First-principles data

Q: What does PBEsol give for antifluorite Rb2S?
A: The computed smallest direct gap is 2.427 eV.

Q: What does r²SCAN give for Lu (P63/mmc) ((0001)-plane biaxial strain: +3%, cell clamped out of plane)?
A: The resistivity times mean free path, ρλ (in the basal plane) is 15.96 10⁻¹⁶ Ω m², the resistivity times mean free path, ρλ (along c) is 6.348 10⁻¹⁶ Ω m², the energy relative to the unstrained cell is 19.42 meV/atom and the mean in-plane stress, positive in tension is 3.352 GPa.

Q: What does mBJ give for hexagonal diamond Si (P63/mmc) (at 2 GPa)?
A: The computed band gap is 1.06 eV.
Experimentally, Si (4-layer polytype, P63/mmc) at ambient pressure has a band gap of 1.2 eV (optical transmission).

Q: What does PBE give for ScAlGaN3 (P3m1)?
A: The elastic Debye temperature is 815.6 K.

Task: estimate the LDA (VWN) result for TiNbRu2 intermetallic (P4/mmm).
Answer: density of states within about 0.2 eV of the Fermi level 0.805 states/eV per atom and mean Fermi velocity 3.092 10⁵ m/s

Task: estimate the LDA (VWN) result for delafossite CuGaO2 (R-3m).
Answer: computed smallest direct gap 1.664 eV
In experiments on CuGaO2 (Pna21), the band gap is 1.47 eV (powder, diffuse reflectance absorption edge).

Task: estimate the PBEsol result for wurtzite AlN (P63mc) (+4.5% biaxial strain in the (0001) plane).
Answer: strain normal to the (0001) plane -3.211 %

Q: What does PBEsol give for AlCu3 (P-6m2)?
A: The resistivity at 300 K is 4.2 μΩ cm.

Q: What does GW (G0W0 from PBE) give for antifluorite Li2Se (+1.6% axial strain along [001] at fixed cross-section)?
A: The computed band gap is 4.38 eV.

Q: What does MACE-MPA-0 (machine-learned potential) give for CaC2-type YC2 (+1.5% shear deformation between [001] and [100])?
A: The lowest optical phonon at the zone centre (negative if imaginary) is 283.1 cm⁻¹.

Q: What does PBEsol give for cubic TiC?
A: The Poisson's ratio (Hill average) is 0.215, the longitudinal speed of sound in a polycrystal is 10.18 km/s, the transverse speed of sound in a polycrystal is 6.136 km/s and the elastic Debye temperature is 941.0 K.
Measurements on it find a Poisson's ratio of 0.19 (face centered cubic), a longitudinal speed of sound of 10.12 km/s (ceramic, ultrasonic pulse-echo), a transverse speed of sound of 6.1 km/s (ceramic, 96% dense, pulse-echo ultrasonic) and a Debye temperature of 923 K.

Q: What does PET-OMAD-S (machine-learned potential) give for ordered Ga0.5Al0.5Sb (R-3m)?
A: The elastic constant C44 is 41.12 GPa, the Poisson's ratio (Hill average) is 0.357, the longitudinal speed of sound in a polycrystal is 3.740 km/s, the transverse speed of sound in a polycrystal is 1.764 km/s and the elastic Debye temperature is 207.3 K.